{"formula": "natrotantite (Na2Ta4O11)", "case": "geometry: r2SCAN", "xc": "HISS", "theoretical minimum vertical gap between the valence and conduction bands [eV]": 5.99, "observed": "smallest direct gap = 4.5 eV (powder, UV-vis diffuse reflectance)"}
{"formula": "diphosphorus pentaselenide", "sg": "P2_1/c, No. 14", "case": "geometry from r2SCAN plus rVV10 nonlocal correlation", "xc": "LC-ωPBE", "theoretical minimum vertical gap between the valence and conduction bands [eV]": 6.86}